Computed values

Crystal; Symmetry; System; measured; Method; Calculated E_gap [eV]
monoclinic TaS; Cm, monoclinic; -; -; HSE12s; 0.0
InAl3P2As2; Amm2; +3.6% uniaxial strain along [100], other dimensions held; -; PBEsol; 1.1
trigonal Al6P2AsSb3; P3m1, trigonal; in the unit cell of Ga6P2AsSb3; -; mTASK; 1.3
hexagonal ScV2B6; P6/mmm, hexagonal; -; -; WC; 0.0
SnCaF4; P4/mmm; -; -; HSE12; 4.9
monoclinic K4Pd2SO5; Cm, monoclinic; -; -; HSE06; 2.1
tetragonal NiSi; P4/nmm, tetragonal; in the unit cell of PdSi; unstrained NiSi (Pnma): band gap 0 eV (metallic, no gap); HSEsol+SOC; 0.0
trigonal KLi5Bi2; P3m1, trigonal; -; -; PBEsol; 0.0
orthorhombic WMoRu4Ir2; Amm2, orthorhombic; -; -; PBEsol; 0.0
orthorhombic CsRb4I5; Immm, orthorhombic; -; -; HSE12s; 4.8
trigonal In2Al4P5Sb; P3m1, trigonal; -; -; r2SCAN; 0.7
cubic HfNi2Ga; Fm-3m, cubic; in the unit cell of TiNi2Ga; -; PBEsol; 0.0
AgInTe2; I-42d; -2.4% biaxial strain in the (100) plane; unstrained AgInTe2 (I-42d): band gap 0.96 eV; r2SCAN; 0.6
orthorhombic La2InGa3Al4; Amm2, orthorhombic; -1.6% uniaxial strain parallel to [001]; -; HSE06; 0.0
rhombohedral CdIn2SiO6; R3, rhombohedral; (0001) biaxial strain, ε = +2.25%; -; HSE06; 2.8
Ca2AuO2Br; R-3m; -; -; LDA; 2.9